crystal  symmetry  case  method  remark  result  experiment
monoclinic Hf5C4N  C2/m, #12  (100) surface, 4.7 Å slab  hybrid DFT (HSE06)  doubtful: it includes the strain energy of another functional's geometry  E_surf 4.52 J/m^2  -
rock-salt HfC  Fm-3m, #225  Au dopant on a Hf site (Au_Hf), 1/16 substitution  HSE12s  -  density of electronic states g(E) within roughly 0.4 eV on either side of the Fermi level 0.132 states/eV per atom  -
tetragonal YScSi  I4/mmm, #139  (001) surface, 7.6 Å slab  hybrid DFT (HSE06)  -  density of electronic states g(E) within roughly 0.2 eV on either side of the Fermi level 1.145 states/eV per atom  -
Sc3RhGaAl2Ge2  Amm2  -  rev-vdW-DF2  doubtful: it includes the strain energy of another functional's geometry  E_form -0.83 eV/atom  -
PbBi2Po4  R-3m  -  r2SCAN+rVV10  -  unit cell dimension a 4.546 Å; length of lattice vector c 42.91 Å  -
α-TiCr2  -  Li dopant on a Ti site (Li_Ti), 1/8 substitution  AM05  -  density of electronic states g(E) within roughly 0.4 eV on either side of the Fermi level 0.919 states/eV per atom  -
orthorhombic LaYNi2Ge4  Amm2, #38  (110) surface, 5.9 Å slab  DFT (r2SCAN)  -  density of electronic states g(E) within roughly 0.2 eV on either side of the Fermi level 0.450 states/eV per atom  -
rhombohedral YMn3AlGa3O12  R-3, #148  -  DFT (r2SCAN)  not the ground state  calculated VBM–CBM gap 2.84 eV  -
HfGa2-type TiAl2  -  -  optPBE-vdW  -  density of electronic states g(E) within roughly 0.4 eV on either side of the Fermi level 0.460 states/eV per atom  -
tetragonal BaIn2Te4  P4/nbm, #125  (101) surface, 13.6 Å slab  hybrid DFT (HSE06)  -  mean nearest-neighbour distance 2.866 Å; z_max − z_min of the slab's atomic positions 12.97 Å; minimum interatomic distance 2.625 Å  -
orthorhombic SnSi4C3Ge2  Imm2, #44  2D slab, number of layers: 2  r2SCAN+rVV10  -  mean nearest-neighbour distance 2.025 Å; separation of the outermost nuclei along the surface normal 28.12 Å; average interlayer spacing 15.94 Å  -
NaCl-type NpS  -  (001) surface, 8.1 Å slab  MVS  -  density of electronic states g(E) within roughly 0.2 eV on either side of the Fermi level 1.400 states/eV per atom; spin polarization around the Fermi energy 77.36 %; maximum atom-resolved spin moment 3.858 μB  -
rhombohedral Co5Cu2  R-3m, #166  -  DFT-PBEsol  -  density of electronic states g(E) within roughly 0.4 eV on either side of the Fermi level 0.930 states/eV per atom; spin polarization around the Fermi energy -59.02 %; maximum atom-resolved spin moment 1.642 μB  -
monoclinic RbTl3La2In2O8  C2/m, #12  -  MACE-MPA-0 (machine-learned potential)  doubtful: the cell and its end members may not have kept one structure  mixing energy relative to Rb2LaInO4 and Tl2LaInO4 in the P2/m structure 5.522 meV atom⁻¹  -
MoO3-II  P21/m  Ag substituting for Mo, 1 in 8  DFT (r2SCAN)  doubtful: it includes the strain energy of another functional's geometry  substitution energy E_sub 12.61 eV  -
tetragonal ZrMoAl6  P4/mmm, #123  -  DFT (r2SCAN)  -  unit cell dimension a 3.857 Å; length of lattice vector c 8.609 Å  -
tetragonal BaGaAlTe4  P4/nbm, #125  -  DFT (r2SCAN)  -  electron effective mass 0.29 m₀  -
tetragonal TiNbMoAl  P4mm, #99  (110) surface, 9.2 Å slab  v2-sregTM  -  calculated VBM–CBM gap 0.00 eV  -
tetragonal ZnSb2  P43212, #96  Al dopant on a Zn site (Al_Zn), 1/8 substitution  vdW-DF2  -  substitution energy E_sub 0.16 eV  -
trigonal Mg4Rh2Ag3  P-3m1, #164  neutral Rh vacancy (V_Rh), cell size N_atoms = 36  DFT (r2SCAN)  -  average nearest-neighbor outward relaxation at the defect site 0.023 Å; displacement d_max of the most displaced host atom 0.057 Å  -
monoclinic KHgSe  C2/m, #12  (001) surface, 7.2 Å slab  DFT (r2SCAN)  -  E_surf 0.17 J/m^2  -
BaCoF6  R-3m  (11-20) surface, 3.6 Å film  hybrid DFT (HSE06)  -  ionization potential 9.98 eV  -
tetragonal In4PAs2Sb  I-4, #82  Si dopant on an As site (Si_As) (site 2 of 2), 1/8 substitution  hybrid DFT (HSE06)  -  substitution energy E_sub 1.93 eV  -
trigonal BaAlSnH  P3m1, #156  -  DFT (r2SCAN)  -  E_form -0.62 eV/atom  -
hexagonal ordered Zr0.5Ti0.5B2  P6/mmm, #191  (11-20) surface, 9.3 Å slab  DFT (LDA)  doubtful: it includes the strain energy of another functional's geometry  E_surf 4.26 J/m^2  -
monoclinic Hf3SnO8  C2/m, #12  neutral Hf vacancy (V_Hf) (site 1 of 2), cell size N_atoms = 36  optB88-vdW  -  calculated largest spacing between adjacent energy levels near the Fermi level 2.749 eV; calculated E_LUMO − E_HOMO 0.103 eV  -
BiAlO3  -  (100) film, about 8 Å thick (on the ordered crystal's own axes)  DFT-PBEsol  -  EA 3.17 eV  -
Heusler MnCo2Si  Fm-3m, #225  Sc dopant on a Co site (Sc_Co), 1/16 substitution  DFT (r2SCAN)  -  density of electronic states g(E) within roughly 0.4 eV on either side of the Fermi level 0.267 states/eV per atom; net spin magnetisation per cell 40 μB; maximum atom-resolved spin moment 3.229 μB  -
L12 Pt3Sn  Pm-3m  (111) surface, 9.3 Å film  DFT (r2SCAN)  -  E_surf 1.40 J/m^2  -
tetragonal ordered W1.5Mo0.5Cr  P4/mmm, #123  (110) surface, 6.5 Å slab  BLYP  -  density of electronic states g(E) within roughly 0.2 eV on either side of the Fermi level 1.022 states/eV per atom  -
orthorhombic CaSn3Se4  Cmmm, #65  neutral Sn antisite on the Se site (Sn_Se) (next to 1 Ca and 5 Sn), cell size N_atoms = 32  DFT (r2SCAN)  -  average nearest-neighbor outward relaxation at the defect site -0.020 Å; displacement d_max of the most displaced host atom 0.107 Å  -
monoclinic WMoS2Se2  P2/m, #10  2D slab, number of layers: 2  r2SCAN+D3(BJ)  -  calculated VBM–CBM gap 1.10 eV  WMoS2Se2 (alloy, P63/mmc): optical gap 1.74 eV (nanostructure, UV-Vis absorbance)